compound	space group	system	method	remark	magnetic moment [μB per atom]	expt.
TiCo₂Ge	#139	-	r2SCAN+rVV10	-	0.50	TiCo2Ge (Fm-3m): net moment = 0.497 μB/atom (roughly, at 2 K, by SQUID magnetometry, on a polycrystal)
TaVMn4Ga2	I4/mmm	-	DFT (LDA)	doubtful: the result may owe much to the strain of another method's geometry	0.54	-
Mn₂CoGa	#216	ε_biax = +2.4% in the (001) plane	DFT (LDA)	doubtful	0.51	unstrained Mn2CoGa (F-43m): saturation moment per atom = 0.505 μB (polycrystal, SQUID magnetometry at 5 K in 5 T)
BaCo₂F₆	#162	-	AM05+U	-	0.67	-
Ni5Al	Cmmm	-1.5% uniaxial strain along [001]	DFT (r2SCAN)	-	0.36	-
alpha-O	-	at 1.5 GPa	r2SCAN+D3(BJ)+SOC	-	1.00	-
Fe4Cu5	I4/mmm	-	HISS	doubtful: it relaxed to a cell whose proportions differ from the given one's by over 8%	1.45	-
FeN₄	#2	-	DFT (LDA)	-	0.02	-
Fr₂MoAgI₆	#225	-	DFT-PBEsol	-	0.30	-
Li₂ReBr₂Cl₄	#2	-	hybrid DFT (HSE06)	not the ground state	0.33	-
VGaCo₂	#123	-	r2SCAN-L	-	0.50	VGaCo2 (L2_1, Fm-3m): saturation moment per atom = 0.487 μB
Mn₂VO₄	#12	lattice parameters set to Zn₂VO₄ values	hybrid DFT (HSE06)	-	1.57	-
Ti₂CuAl₃	#166	-	DFT (r2SCAN)	-	0.31	-
Li₂MnSnSe₄	#82	ε_biax = -3% in the (001) plane	PBEsol+U+SOC	-	0.00	-
WVS2Se2	P3m1	-	PBEsol+SOC	-	0.13	-
CuFeI₄	#82	-	rev-vdW-DF2	not the ground state	0.82	-
MgCo₅	#189	-	DFT (r2SCAN)	doubtful: it relaxed to a cell whose proportions differ from the given one's by over 8%	1.51	-
Sr₂MnHgO₂Se₂	#8	-	hybrid DFT (HSE06)	-	0.00	-
VRuCuZn	#216	-	DFT (r2SCAN)	-	0.28	-
Hf₈CoRhZn₂	#139	-	GAM	-	0.06	-
Mn₂F₃I	#8	-	DFT (LDA)	not the ground state	1.67	-
GeRu₂O₆	#162	-	GAM	-	0.24	-
CoS	#129	-	GAM	-	0.29	-
MnFePtAl	#216	-	hybrid DFT (HSE06)	doubtful: the run may have ended in a false, metastable or unconverged electronic or spin state	1.72	-
CuFeSb	#129	-	DFT (r2SCAN)	-	0.86	saturation moment per atom = 0.5667 μB (polycrystal, 2 K, SQUID magnetometry)
cubic perovskite LaFeO₃	-	-	BLYP	-	0.67	LaFeO3 (orthorhombic perovskite, Pnma): saturation moment per atom = 0.0088 μB (single crystal, in a saturating field, weak ferromagnetic moment of canted antiferromagnet)
LaNiO4	P-1	-	TASK	-	0.17	-
CoPt₄	#139	-	DFT (LDA)	-	0.53	-
ZrPtCoZn	I-4m2	-	WC	-	0.25	-
AgCo₄Sn	#216	-	TM	-	1.08	-
Cu₂GaFeTe₄	#82	-	DFT-PBEsol	-	0.45	-
LiFeF₆	#149	lattice parameters set to LiRuF₆ values	hybrid DFT (HSE06)	-	0.38	-